First-principles data

crystal, symmetry, system, method, remark, result, observed
rock-salt PbTe, Fm-3m, +2.4% biaxial strain in the (111) plane, DFT (LDA), -, average volume per atom 33.3 Å3/atom, "unstrained PbTe (Fm-3m): volume 33.36 Å³/atom (120 K, diffraction)"
2H-WS₂, -, -, rev-vdW-DF2, -, average volume per atom 18.0 Å3/atom, volume 17.68 Å³/atom (diffraction)
Pd₂SnGe, "Pmn2₁, No. 31", uniaxial strain ε = -3% along [100], rVV10, -, calculated bandgap 0.00 eV, -
TiCuAl₂, "P4/mmm, No. 123", keeping the CoCuAl₂ lattice, SevenNet-0 (machine-learned potential), doubtful: it relaxed to a cell whose proportions differ from the given one's by over 8%, stiffness matrix element C44 123.8 GPa; Voigt-Reuss-Hill Poisson ratio ν_VRH 0.383; v_L (polycrystal) 7.464 km/s; S-wave velocity of the polycrystalline material 3.248 km/s; θ_D^el 470.4 K, -
L12 YTl₃, -, -, DFT-PBEsol, doubtful, average DOS within approximately ±0.2 eV of the Fermi level 0.450 states/eV per atom, -
rock-salt VN, "Fm3̄m, No. 225", -, WC, -, average DOS within approximately ±0.2 eV of the Fermi level 0.816 states/eV per atom; mean Fermi velocity ⟨v_F⟩ 4.593 10⁵ m/s, -
monoclinic CsHSO₄, -, -, DFT-PBE, -, calculated bandgap 5.79 eV, -
VMn₂AlO₆, "R3, No. 146", -, DFT (r2SCAN), not the ground state, net magnetic moment μ 1.00 μ_B/atom, -
rock-salt TaC, Fm-3m, -, DFT (LDA), -, average volume per atom 10.8 Å3/atom, volume 11.04 Å³/atom (diffraction)
YSc4GaN6, P4mm, at 3 GPa, DFT-PBEsol, -, lattice constant a 3.175 Å; c-axis lattice parameter 13.59 Å; crystal density 5.122 g/cm³; average nearest-neighbor distance 2.151 Å; minimum distance from Ga to its nearest neighbors 2.026 Å; d_max from Ga to its first coordination shell 2.247 Å, -
Cd₄S₂SeTe, "R3m, No. 160", +2% isotropic strain within the (0001) plane, DFT-PBEsol, -, calculated bandgap 0.00 eV, -
HgTe2I, Pmma, -, DFT (r2SCAN), doubtful: it includes the strain energy of another functional's geometry, enthalpy of formation -0.12 eV/atom, -
Y₂GeSiO₇, "Cm, No. 8", -, WC, -, CBM effective mass 0.48 m_0, -
Ge3SiO8, R-3, +2.4% biaxial strain in the (0001) plane, SevenNet-l3i5 (machine-learned potential), -, E_strained − E_unstrained 15.45 meV atom⁻¹; half-trace of the in-plane stress tensor (compression negative) 11.53 GPa, -
cubic HfO₂, -, -, DFT-PBE, -, enthalpy of formation -3.48 eV/atom, "HfO2 (monoclinic, P21/c): formation enthalpy -1144.7 kJ/mol (298 K)"
CaPbSn₂O₆, "I4̄2m, No. 121", -, DFT-PBE, -, average volume per atom 13.5 Å3/atom, -
W₂Mo₂SeTe₇, "Pm, No. 6", +4.5% shear deformation between [010] and [001], r2SCAN+rVV10, -, average nearest-neighbor distance 2.710 Å; minimum distance from Se to its nearest neighbors 2.630 Å; d_max from Se to its first coordination shell 2.719 Å, -
MoN, "I4/mmm, No. 139", -, DFT-PBE, doubtful: it includes the strain energy of another functional's geometry, energy per atom referenced to the NiAs-type structure 249.6 meV atom⁻¹, -
YSc2InN4, Pmm2, "+2% biaxial strain in the (001) plane, other dimensions held", rSCAN, -, directional harmonic mean hole mass ⟨1/m_h*⟩⁻¹ 0.392 m_0; E_strained − E_unstrained 13.62 meV atom⁻¹; half-trace of the in-plane stress tensor (compression negative) 8.811 GPa, -
ZnMg₂N₂, "P3̄m1, No. 164", -, PET-OMat-S (machine-learned potential), -, lowest zone-center optical phonon frequency (negative if imaginary) 81.79 cm⁻¹, -
Ge₉Sn, "Imm2, No. 44", -, DFT-PBE, -, enthalpy of formation 0.02 eV/atom, -
Ge₃Si, "P6̄m2, No. 187", uniaxial strain ε = -3% along [0001], Tersoff (force field), -, lowest zone-center optical phonon frequency (negative if imaginary) 74.90 cm⁻¹, -
Cd2Bi, Fmmm, -, DFT-PBEsol, doubtful: it includes the strain energy of another functional's geometry, enthalpy of formation 0.11 eV/atom, -
Ti4N4SO, Cm, -, HSEsol, -, calculated minimum vertical band gap 2.951 eV, -